First-principles data

* GaInO3 (R-3c): PBE volume 11.2 Å³/atom; vs measured: GaInO3 (P63/mmc): volume = 11.42 Å³/atom (diffraction)
* 1T-PtSe2: LDA volume 19.2 Å³/atom; vs measured: volume = 20.18 Å³/atom (diffraction)
* TaOS (Cmmm): PBE volume 15.6 Å³/atom
* HfSnSe4 (P-3m1), at 3 gigapascals: rev-vdW-DF2 volume 24.4 Å³/atom
* CoAgAl5 (Cm): PBEsol volume 14.9 Å³/atom
* Bi2TiAlO6 (Fm-3m), at 6 GPa: PBE volume 11.3 Å³/atom
* Co4GeSi3 (R3): PBEsol volume 11.0 Å³/atom
* Ba2HfNbO6 (P4/mmm): r²SCAN volume 14.2 Å³/atom
* Au3Cu3Sn2 (Amm2), +1.5% uniaxial strain along [100]: PBEsol volume 16.5 Å³/atom
* K3TaNb2O9 (Cmmm): PBEsol volume 12.7 Å³/atom
* Na2O (Fm-3m), +1.2% uniaxial strain along [111]: PBE volume 14.7 Å³/atom; vs measured: unstrained Na2O (Fm-3m): volume = 14.25 Å³/atom (diffraction)
* Ga2Al2B3As7 (I-4m2), +2.4% uniaxial strain along [100]: PBEsol volume 18.9 Å³/atom
* WC-type NbN (P-6m2), -3% biaxial strain parallel to (0001): LAK volume 10.6 Å³/atom; vs measured: unstrained NbN (P-6m2): volume = 10.44 Å³/atom (diffraction)
* ScGa3O6 (Cm), +1.6% biaxial strain parallel to (001): PBEsol volume 10.7 Å³/atom
* galena (PbS), +1.5% biaxial strain parallel to (001): PET-OMat-S (machine-learned potential) volume 27.8 Å³/atom; vs measured: unstrained PbS (Fm-3m): volume = 26.15 Å³/atom (diffraction)
* BaMnO3 (Pm-3m): PET-OMat-S (machine-learned potential) volume 13.0 Å³/atom; vs measured: BaMnO3 (P63/mmc): volume = 13.03 Å³/atom (diffraction)
* rock-salt HfN (Fm-3m), uniaxial strain ε = -3% along [001]: RPBE volume 11.8 Å³/atom; vs measured: unstrained HfN (Fm-3m): volume = 11.53 Å³/atom (diffraction)
* Ru3HgC (Pm-3m): PBE volume 13.8 Å³/atom
* SiGe2N4 (P21/m), +1% biaxial strain in the (001) plane: LDA volume 11.5 Å³/atom
* Fe2Ni (I4/mmm), relaxed from I4/mmm: WC volume 11.0 Å³/atom
* Ba2SrTi3O9 (P-3m1), uniaxial strain ε = -3% along [11-20]: MACE-MPA-0 (machine-learned potential) volume 12.6 Å³/atom
* CsKAgSbCl6 (F-43m): r²SCAN+rVV10 volume 29.4 Å³/atom
* Co5AgCu2 (Pm), -0.8% biaxial strain in the (100) plane: MACE-MPA-0 (machine-learned potential) volume 12.0 Å³/atom
* C54-TiSi2, uniaxial strain ε = -0.75% along [100]: optB88-vdW volume 14.4 Å³/atom; vs measured: unstrained TiSi2 (Fddd): volume = 14.14 Å³/atom (diffraction)